Calculated properties

Compound	Space group	System	Functional	Remark	Result	expt.
Mg3Al2N4 (magnesium aluminum nitride)	C2/c	-	PET-MAD-S 1.6 (machine-learned potential)	-	volume 11 Å³ per atom	-
Ti3VO8	C2/m	+3% uniaxial strain along [010]	r²SCAN	-	largest spin moment on one atom 0.960 μB	-
beta-tin	I41/amd	+1% biaxial strain in the (001) plane	PBEsol	-	lattice constant a 5.887 Å; lattice constant c 3.142 Å; density 7.242 g/cm³; mean distance to the nearest neighbour 3.047 Å; shortest distance from Sn to its first shell of neighbours 3.047 Å; longest distance from Sn to its first shell of neighbours 3.142 Å	unstrained Sn (A5, I41/amd): density 7.3 g/cm³ (298 K); unstrained Sn (white, I41/amd): a = 5.831, c = 3.176 Å
HfZr3O8	Pmmm	-	PBE	-	calculated smallest direct gap 3.382 eV	-
cubic indium(III) arsenide	F-43m	-4.5% biaxial strain in the (001) plane	MACE-MPA-0 (machine-learned potential)	-	lowest optical phonon at the zone centre (negative if imaginary) 209.7 cm⁻¹	-
GeSi2N4	Pm	+1.5% biaxial strain in the (100) plane	HSE06@PBE	-	calculated smallest direct gap 4.869 eV	-
GaAlO3	R-3	-	LDA	-	calculated smallest direct gap 4.380 eV	GaAlO3 (alloy, R-3c): band gap 6.45 eV (film, XPS energy-loss onset)
ZrNb2MoN4 (zirconium niobium molybdenum nitride)	Cm	-	r²SCAN	-	density of states within about 0.2 eV of the Fermi level 0.298 states/eV per atom	-
CdZnS2	R3m	+1.12% shear strain between [11-20] and [1-100]	PBE	doubtful: the differences between the cells may be largely numerical noise or rounding	mean electron mass 0.14 electron masses	-
Ga3AlN2P2	P3m1	+1% biaxial strain in the (11-20) plane	PBEsol	-	lattice constant a 3.521 Å; lattice constant c 11.77 Å; density 4.325 g/cm³; mean distance to the nearest neighbour 2.053 Å; shortest distance from P to its first shell of neighbours 2.260 Å; longest distance from P to its first shell of neighbours 2.369 Å	-
In7As3Sb4	Cm	-	PET-OMAD-S (machine-learned potential)	-	elastic Debye temperature 199.3 K	-
rutile germanium oxide	P42/mnm	+2% biaxial strain in the (001) plane	rigid-ion Morse (force field)	-	energy relative to the unstrained cell 10.84 meV/atom; mean in-plane stress, positive in tension 8.762 GPa	-
TiSiN2O	Cc	-	r²SCAN	-	lattice constant a 9.546 Å; lattice constant b 5.801 Å; lattice constant c 5.085 Å; density 2.830 g/cm³; mean distance to the nearest neighbour 1.707 Å; β of the conventional cell 90.26 °	-
Bi4MnGa7O18	P2	-	PBE+U	-	net moment 0.1 μB per atom	-
TiTaAlC	P-3m1	-3% biaxial strain in the (0001) plane	PBEsol	-	strain normal to the (0001) plane 1.793 %	-
TaMo3S8 (tantalum molybdenum sulfide)	Imm2	-1.5% biaxial strain in the (010) plane	rev-vdW-DF2	-	volume 18 Å³ per atom	-
Cu3Sc2AlO6 (copper scandium aluminum oxide)	C2/m	-	PBE	doubtful	hole mass (harmonic mean over directions) 2.913 m_e	-
KAlTe2 (potassium aluminum telluride)	I4/mcm	-	BLYP+D3	-	volume 34 Å³ per atom	-
Si4C3Ge	P3m1	-	rVV10	-	volume 14 Å³ per atom	-
MgFe2O4	Cmcm	-	vdW-DF-C09	-	largest spin moment on one atom 3.464 μB	MgFe2O4 (spinel, Fd-3m): ordered moment 2.48 μB (for Fe, Fe3+ on octahedral B site, 14 mol% Mg on A sites, neutron diffraction)
K2Na2V2O5	P21/c	-	r²SCAN	-	net moment 0.0 μB per atom	-
ZnSn3O4 (zinc tin oxide)	P4mm	-	PBE+D3(BJ)	-	lowest optical phonon at the zone centre (negative if imaginary) 32.49 cm⁻¹	-
Sc2SeTe2	P-6m2	-2% biaxial strain in the (0001) plane	PBE	doubtful	density of states within about 0.2 eV of the Fermi level 0.064 states/eV per atom	-
VNbN2 (vanadium niobium nitride)	P3m1	at 1.5 GPa	revPBE	-	density of states within about 0.2 eV of the Fermi level 0.541 states/eV per atom; mean Fermi velocity 2.656 10⁵ m/s	-
Zr2NbO6 (zirconium niobium oxide)	P-3m1	+3% biaxial strain in the (0001) plane, other dimensions held	PET-OMAD-S (machine-learned potential)	-	energy relative to the unstrained cell 30.25 meV/atom; mean in-plane stress, positive in tension 14.28 GPa	-
MgPbAl4O8 (magnesium lead aluminum oxide)	F-43m	-	LDA	doubtful	hole mass (harmonic mean over directions) 1.718 m_e	-
GeSe (germanium monoselenide)	-	ultrathin sheet, +0.75% uniaxial strain along a shortest lattice vector	PBE	-	calculated smallest direct gap 1.115 eV	-
Sn4PbGeTe6	C2/m	-	r²SCAN	-	energy of formation -0.2 eV per atom	-
Al3AsSb2	P3m1	-1% biaxial strain in the (10-10) plane	PBEsol	-	calculated smallest direct gap 0.351 eV	-
CdMg3O4 (cadmium magnesium oxide)	Pm	-	r²SCAN	doubtful: it includes the strain energy of another functional's geometry	energy of formation -2.4 eV per atom	-
In4Sb3N	P-43m	-	LDA	-	volume 28 Å³ per atom	-
TiMoSi4 (titanium molybdenum silicide)	Amm2	+2% biaxial strain in the (001) plane	PBE	-	volume 14 Å³ per atom	-